First-principles data

formula  symmetry  method  result  expt.
MoRu3 intermetallic  P63/mmc  r2SCAN  average Bader volume of Mo 12.6 Å3; average Bader volume of Ru 14.4 Å3  -
calcite-type SrCO3  -  r2SCAN  volume per atom 14.4 A^3/atom  SrCO3 (Pnma): volume 12.84 Å³/atom (diffraction)
Co4Ga intermetallic  P-1  r2SCAN  stiffness matrix element C44 56.1 GPa; stiffness matrix element C55 68.9 GPa; stiffness matrix element C66 91.1 GPa; stiffness matrix element C14 -1.3 GPa; stiffness matrix element C15 -46.8 GPa; stiffness matrix element C16 9.8 GPa  -
Ta3Nb4W4  C2/m  r2SCAN  stiffness matrix element C46 -11.6 GPa  -
filled skutterudite BaRu4As12  -  r2SCAN  Re ε_r at 633 nm wavelength 21; absorptive part ε_2 of the complex permittivity for 633 nm light 4.6  -
Ba2RhPd3Bi4  P-4m2  r²SCAN+rVV10  ⟨q_Bader⟩(Ba) 1.29 e; ⟨q_Bader⟩(Rh) -0.61 e; ⟨q_Bader⟩(Pd) -0.63 e; ⟨q_Bader⟩(Bi) -0.02 e  -
BaAg2SiSe2S2  C2  r²SCAN+rVV10  E(VB) − E(VB−1) 1.41 eV  -
Cs3KRe2O8 (cesium potassium rhenium oxide)  C2/m  r2SCAN  Re–O nearest-neighbor distance 1.76 angstrom; K–O nearest-neighbor distance 2.71 angstrom; Cs–O nearest-neighbor distance 2.89 angstrom  -
AgCuIn2Sn2S8  Imm2  r2SCAN  conduction-band effective mass 0.21 m_0  -
Y3MnO7 (yttrium manganese oxide)  C2221  r²SCAN+U  ΔE_f -3.18 eV/atom  -
SmPdSn intermetallic  Pnma  r2SCAN  ⟨q_Bader⟩(Sm) 1.55 e; ⟨q_Bader⟩(Pd) -1.14 e; ⟨q_Bader⟩(Sn) -0.42 e  -
Cs4RbCd3F12  Im-3m  r2SCAN  fluorine 2p occupation number per atom 5.8; occupied F 2p band center relative to the Fermi level -1.59 eV  -
K4Sb3  Cmcm  r²SCAN+rVV10  luminous transmittance of a 10 nm thick film 52 %; hyperbolic bandwidth 0.51 eV; absorptive part ε_2 of the interband dielectric function averaged from 800 to 2500 nm 2.6  -
Rb2TlCd2Br7  I4/mmm  r²SCAN+rVV10  conduction-band effective mass 0.40 m_0  -
AgMg2GeTe4  I-42m  r²SCAN+rVV10  average Bader volume of Ag 25.6 Å3; average Bader volume of Mg 7.7 Å3; average Bader volume of Ge 23.4 Å3; average Bader volume of Te 49.5 Å3  -
YRh6As4 (yttrium rhodium arsenide)  P-6m2  r2SCAN  ⟨q_Bader⟩(Y) 1.80 e; ⟨q_Bader⟩(Rh) -0.24 e; ⟨q_Bader⟩(As) -0.09 e  -